Q: What does GGA-PBEsol give for Ba6Mg6As5PH6 (No. 157)?
A: The hole mass (harmonic mean over directions) is 0.454 m_e and the energy of mixing from BaMgAsH and BaMgPH in the P3m1 structure is 0.442 meV/atom.

Q: What does r²SCAN give for the CrMn2Si(110) surface (No. 225) (film thickness 7.8 Å) (remark: doubtful)?
A: The calculated band gap is 0.00 eV.

Task: estimate the HSEsol result for the (11-20) surface of CuZnTe2 (P3m1) (6.2 Å film).
Answer: calculated band gap 0.00 eV

Q: What does SG4 give for the Hf3PtAl3Ge2(10-10) surface (No. 189) (film thickness 11.7 Å) (remark: doubtful: it includes the strain energy of another functional's geometry)?
A: The surface energy is 1.57 J/m².

Q: What does r²SCAN give for Li_{Bi} in tetradymite-type Bi2Se2Te (1 of 14 replaced)?
A: The calculated widest gap near the Fermi level is 1.204 eV and the calculated gap between filled and empty levels is 0.000 eV.
Experimentally, undoped Bi2Se2Te (alloy, R-3m) has a band gap of 0.25 eV (ARPES at 10-80 K).

Q: What does r²SCAN give for Ba3SrZn3F14 (No. 157)?
A: The density is 5.120 g/cm³, the mean distance to the nearest neighbour is 2.163 Å, the lattice constant a is 7.015 Å, the lattice constant c is 7.318 Å, the mean distance from Sr to its 9 nearest neighbours is 2.550 Å and the mean distance from Ba to its 9 nearest neighbours is 2.726 Å.

Task: estimate the GGA-PBEsol result for neutral Ni_{Cu} in PtNiCu2 (No. 139) (32-atom supercell).
Answer: mean outward shift of the defect site's first shell of neighbours -0.010 Å and largest shift of a host atom 0.020 Å

Q: What does HISS give for Zr4C2SbS (No. 187)?
A: The density of states within about 0.4 eV of the Fermi level is 0.297 states/eV per atom.

Task: estimate the HSE result for neutral V_{Sb} in Ba4SbTe2Br (No. 139) (40-atom cell, chemical potentials of the pure elements) (remark: doubtful: it includes the strain energy of another functional's geometry).
Answer: formation energy 3.48 eV

Task: estimate the SOGGA11 result for neutral V_{Ta} (11-fold site) in TaRuB (No. 51) (36-atom cell, chemical potentials of the pure elements) (remark: doubtful: it includes the strain energy of another functional's geometry).
Answer: formation energy 2.87 eV

Q: What does r²SCAN give for the (001) face of ZrF4 (zirconium tetrafluoride) (No. 14) (film thickness 7.7 Å)?
A: The surface energy is 0.66 J/m².

Task: estimate the HSE result for neutral V_{Al} (site 5 of 6) in Al6BP7 (No. 160) (56-atom cell, chemical potentials of the pure elements) (remark: doubtful: it includes the strain energy of another functional's geometry).
Answer: formation energy 5.52 eV

Q: What does GGA-PBEsol give for Y2O (Fddd)?
A: The calculated band gap is 0.00 eV.

Task: estimate the r²SCAN result for the (100) surface of Rb2PBr5 (I4mm) (15.4 Å film).
Answer: electron affinity 3.27 eV

Q: What does r²SCAN give for the CaAu2GaAl(100) surface (No. 119) (film thickness 4.1 Å)?
A: The surface energy is 1.08 J/m².

Q: What does HSE give for a film, in (0001) orientation, of Co2AlGe2 (approximately 9 Å thick, indexed in the unit cell of the ordered structure)?
A: The calculated band gap is 0.00 eV.